Simulation summary

When CsLiZrF6 (cesium lithium zirconium fluoride) (#149) (+1.5% biaxial strain in the (0001) plane) is calculated with hybrid DFT (HSE06), the average volume per atom is 19.3 A^3/atom.
We ran HSE06+D3(BJ) on C3H3IN2O3 (#11) and found that its theoretical Eg (direct) is 3.857 eV.
We ran SevenNet-0 (machine-learned potential) on GeP2 (germanium diphosphide) (#205) and found that its Hill-averaged shear modulus GH is 28.48 GPa, its isotropic Young's modulus in the Voigt–Reuss–Hill (VRH) scheme is 75.83 GPa, its c11 is 110.0 GPa, its c12 is 57.40 GPa, its c44 is 30.04 GPa and its isotropic Poisson ratio (VRH) is 0.331.
We ran RPA@r2SCAN on Hf2TaNiSi4 (hafnium tantalum nickel silicide) (#25) and found that its formation energy is -0.27 eV/atom.
When GaBN2 (#115) (+2% uniaxial strain along [110], other dimensions held) is calculated with vdW-DF2 (remark: doubtful: the result may have an error that comes from the set-up or the analysis), the CBM effective mass is 0.49 m0.
We ran DFT (r2SCAN) on anti-CdCl2-type cesium oxide and found that its unit cell dimension a is 4.206 Å, its unit cell dimension c is 20.17 Å, its ρ is 4.543 g/cm3, its mean distance to the closest neighbouring atom is 2.861 Å and its min. NN distance for Cs is 2.861 Å. When Cs2O (R-3m) is measured, a = 4.256, c = 18.99 Å (anti-CdCl2 type, single crystal, single-crystal X-ray diffraction) and the density is 4.65 g/cm³ (hexagonal, 298 K).
We ran rVV10 on the V-Mn-Fe-Ga compound VMnFeGa (#216) (+2.4% uniaxial strain along [111]) and found that its average volume per atom is 12.2 A^3/atom.
We ran DFT (r2SCAN) on TiHf2VO8 (C222) (-1% biaxial strain in the (100) plane) and found that its spin polarization P close to the Fermi level is 98.47 %, its maximum site-projected spin moment is 0.875 μB, its elastic strain energy is 0.551 meV atom⁻¹ and its average in-plane stress (σxx + σyy)/2 (tensile > 0) is -1.279 GPa.
When the Ta-Mn-Ni compound TaMnNi2 (#139) is calculated with PET-OMat-S (machine-learned potential) (remark: without LO-TO splitting), the maximum zone-center phonon frequency (no LO-TO splitting) is 242 1/cm.
We ran DFT (LDA) on NiSe2 (nickel diselenide) (#186) and found that its c33 is 78.95 GPa, its c44 is 4.20 GPa and its isotropic Poisson ratio (VRH) is 0.383.
When Pb2SnCdTe4 (R3m) (R3m order with 30% unlike pairs) is calculated with DFT (r2SCAN), the average volume per atom is 32.5 A^3/atom.
When CaNb2O6 (calcium metaniobate) (#12) is calculated with DFT-PBEsol, the softest optical mode frequency at q = 0 (negative if unstable) is 140.5 1/cm, the ⟨ε∞⟩ is 4.292 and the mean long-wavelength refractive index is 2.072. Experiment gives CaNb2O6 (Pbcn) a refractive index of 2.19 (along c, immersion in S-Se melts).
When Mg7Zn (P-6m2) (+1% uniaxial strain along [1-100]) is calculated with DFT-PBEsol (remark: doubtful), the density of electronic states g(E) within roughly 0.2 eV on either side of the Fermi level is 0.329 states/eV per atom.
When LuRu2GaC (lutetium ruthenium gallium carbide) (#63) is calculated with vdW-DF2 (remark: doubtful: it includes the strain energy of another functional's geometry), the formation energy is -0.23 eV/atom.
We ran DFT (r2SCAN) on the Sr-Pd-Co-Al compound SrPdCoAl5 (#44) and found that its ρ is 4.426 g/cm3, its mean distance to the closest neighbouring atom is 2.506 Å, its unit cell dimension a is 4.052 Å, its lattice parameter b is 7.225 Å, its unit cell dimension c is 9.941 Å and its average distance from the Co site to its 7 nearest neighbors is 2.438 Å.
We ran hybrid DFT (HSE06) on In2Ga5P5Sb2 (#160) (at 1 GPa) and found that its theoretical energy band gap is 0.41 eV.
When C14H24Pb2 (C2/m) is calculated with HSE06+BSE, the binding energy of the first direct exciton is 2.115 eV, the lowest bright exciton energy is 4.546 eV and the refractive index n at 589 nm with electron-hole interaction is 1.795.
When W2VSe4Te2 (P3m1) (-3% biaxial strain in the (0001) plane) is calculated with rVV10, the average volume per atom is 22.5 A^3/atom.
We ran DFT-PBEsol on BaZnGa2Ge (barium zinc gallium germanide) (#22) (I-4m2 order) and found that its theoretical energy band gap is 0.00 eV.
When CoNiAlSi2 (cobalt nickel aluminum silicide) (#6) is calculated with DFT-PBEsol, the formation energy is -0.58 eV/atom.
When Zr3Si5C6Ge2 (#156) is calculated with r2SCAN-L (remark: doubtful: it includes the strain energy of another functional's geometry), the formation energy is -0.01 eV/atom.
We ran DFT-PBEsol on Fe2CoAlC (P4/mmm) (at 6 GPa) and found that its theoretical energy band gap is 0.00 eV.
When the Sr-Ir-In compound SrIr2In9 (#191) (-2.4% biaxial strain in the (11-20) plane) is calculated with DFT-PBEsol, the average volume per atom is 23.4 A^3/atom.
When ScAuAg (I4mm) is calculated with RPA@r2SCAN, the formation energy is -0.59 eV/atom.